DFT results

compound; symmetry; system; method; remark; result; experimental value
Ge3Si; C2/m, #12; biaxial ε∥ = -2%, (001) plane; Tersoff (force field); -; "E(ε) − E(0) 9.964 meV per atom; half-trace of the in-plane stress tensor (compression negative) -3.727 GPa"; -
PtCo2Si6; P-3m1; -; PET-OMat-S (machine-learned potential); -; softest optical mode frequency at q = 0 (negative if unstable) 71.81 cm⁻¹; -
Cd2HgS2Se; P3m1, #156; -; LDA; -; softest optical mode frequency at q = 0 (negative if unstable) 26.39 cm⁻¹; -
TaRuRhCo; Pmmm, #47; P = 2.5 GPa; PBE; -; volume per atom 13.8 Å³/atom; -
Ag2TaSbO6; R-3, #148; -; PBE; -; computed lowest direct bandgap 1.702 eV; -
Hg2AuBi; F-43m, #216; -; PET-OMat-S (machine-learned potential); -; volume per atom 24.6 Å³/atom; -
InNbCSn; P3m1, #156; P = 0.5 GPa; r2SCAN; -; "mean density of states in a window of roughly ±0.2 eV centred on EF 0.430 states/eV per atom; avg. Fermi velocity vF 3.770 10⁵ m/s"; -
Be3CuO4; Amm2; -; SevenNet-0 (machine-learned potential); without LO-TO splitting; highest Γ-point phonon frequency 770 cm⁻¹; -
WMoO6; P4cc, #103; biaxial ε∥ = +1%, (001) plane; r2SCAN; doubtful; average electron effective mass 0.26 mₑ; -
Rb4PtPdC4; P-3m1, #164; -; PET-OMat-S (machine-learned potential); -; heat of formation -0.08 eV/atom; -
NbMoS4; P-6m2; +1% biaxial strain in the (0001) plane; GFN1-xTB (tight binding); without LO-TO splitting; highest Γ-point phonon frequency 392 cm⁻¹; -
GaAl; Cm, #8; under +4.5% shear between [001] and [010]; PET-MAD-S 1.6 (machine-learned potential); -; "E(ε) − E(0) 1.527 meV per atom; shearing stress (τ) 0.638 GPa"; -
CaMgW2Se8; I-4, #82; -; PET-OMAD-S (machine-learned potential); -; "C11 54.91 GPa; C12 48.69 GPa; C13 30.50 GPa; C33 28.72 GPa; C44 1.36 GPa"; -
CaHCl; -; 2D form; PBE+SOC; -; ionization potential 6.39 eV; -
trirutile Cr2WO6; -; FM; PBEsol; -; magnetic moment per atom 0.67 μ_B/atom; -
Zn3S2Se; I-4m2, #119; -; PBEsol; without LO-TO splitting; highest Γ-point phonon frequency 321 cm⁻¹; -
FeCoZnSi; F-43m; at 6 GPa; PET-OMat-S (machine-learned potential); -; volume per atom 11.6 Å³/atom; -
SnOS; P213, #198; +3% uniaxial deformation along [110], cell otherwise fixed; rev-vdW-DF2; -; computed band gap Eg 0.00 eV; -
Au2In3Sb; R3m, #160; (0001) biaxial strain, ε∥ = +2%, ε⊥ = 0; PBEsol; -; "nearest-neighbor distance averaged over all atoms 2.858 Å; minimum distance from Au to its nearest neighbors 2.828 Å; maximum first-shell bond length around gold 2.980 Å"; -
VCuI2H; P2/m, #10; at the lattice parameters of VCuI2F; r2SCAN; -; magnetic moment per atom 0.00 μ_B/atom; -
ScSi2NbTe8; Cm, #8; -0.75% uniaxial strain parallel to [010]; PBEsol; -; maximum first-shell bond length around silicon 2.728 Å; -
InAlNSb; P3m1; -; PW91; -; computed band gap Eg 0.00 eV; -
CoAl2O4; Fd-3m, #227; biaxial ε∥ = +1.2%, (001) plane; HSE06; -; "computed lowest direct bandgap 5.163 eV; largest atomic spin magnetic moment 2.502 μ_B"; "CoAl2O4 (Fd-3m): band gap = 3.9 eV (powder, nanostructure, diffuse reflectance); unstrained CoAl2O4 (spinel, Fd-3m): ordered moment = 1.9 μB (for Co, 3 K, neutron powder diffraction)"
orthorhombic ZnSb; Pbca, #61; -1% uniaxial strain parallel to [100]; HSE06; -; computed band gap Eg 0.63 eV; unstrained ZnSb (Pbca): band gap = 0.5 eV (298 K)
MgZn3Se4; Cm; -; PBE; -; computed lowest direct bandgap 1.389 eV; -
KInHf2O6; P4/mmm, #123; P = 2.5 GPa; PBEsol; -; volume per atom 13.2 Å³/atom; -
Sr2ZrRuO6; C2/m; -; PBEsol; -; "mean density of states in a window of roughly ±0.2 eV centred on EF 0.258 states/eV per atom; spin polarization around the Fermi energy -94.78 %; largest atomic spin magnetic moment 1.063 μ_B"; -
Mo4S6SeTe; Pm, #6; P = 4 GPa; GFN1-xTB (tight binding); doubtful; average electron effective mass 1.04 mₑ; -
Pb3GeSn2; P3m1, #156; -; WC; -; mean density of states in a window of roughly ±0.2 eV centred on EF 0.193 states/eV per atom; -
ZrPtS4; P2/m, #10; -2% uniaxial strain parallel to [010]; PBE+D3(BJ); -; "E(ε) − E(0) 3.821 meV per atom; applied uniaxial stress (σ > 0 for tension) -3.066 GPa"; -
NiO; -; sheet, on the lattice of SnO; PBE; -; work function Φ 4.93 eV; -
TaWS2Te2; Cm, #8; +1% uniaxial strain parallel to [010]; r²SCAN+D3(BJ); -; volume per atom 22.1 Å³/atom; -